First-principles data

α-beryllium oxide, uniaxial [1-100] strain of -3.6% / r2SCAN+rVV10 / average volume per atom: 6.7 Å³ per atom; vs experiment: unstrained BeO (P63mc): volume 6.90 Å³/atom (diffraction)
Ga2 V1 Zn1 (space group I-4m2, #119), uniaxial [001] strain of +1.2% / vdW-DF3-opt2 / average volume per atom: 14.4 Å³ per atom
KYSiSe2S2 (space group P21) / r²SCAN / average volume per atom: 26.5 Å³ per atom
Cr2CdC (space group Cm), spins parallel / HISS (remark: doubtful: the cell isn't fully relaxed) / calculated band gap: 0.00 eV
Mn3Ga (space group Pmm2), at 4 GPa / GGA-PBEsol (remark: doubtful) / N(E) within ~0.2 eV of E<sub>F</sub>: 1.156 states/eV per atom / average v<sub>F</sub>: 1.861 10⁵ m/s / DOS spin polarization near E<sub>F</sub>: 19.03 % / largest single-site spin moment (m<sub>max</sub>): 1.642 μB / H − H(P63/mmc): 13.37 meV per atom; vs experiment: Mn3Ga (D0_22, I4/mmm) at ambient pressure: ordered moment 3.29 μB (for Mn, 2b site, total magnitude, tilted 21 deg from c-axis, neutron diffraction)
PdCoPt2 (space group P4/mmm) / WC / N(E) within ~0.2 eV of E<sub>F</sub>: 1.500 states/eV per atom / average v<sub>F</sub>: 2.947 10⁵ m/s / DOS spin polarization near E<sub>F</sub>: -44.92 % / largest single-site spin moment (m<sub>max</sub>): 1.962 μB
CoNiSi2 (space group P21) / r²SCAN / mean Ni-site bond distance (CN = 13): 2.529 Å
C1 Sn4 (space group I4<sub>1</sub>/amd, #141) / GGA-PBEsol / formation energy: 0.63 eV per atom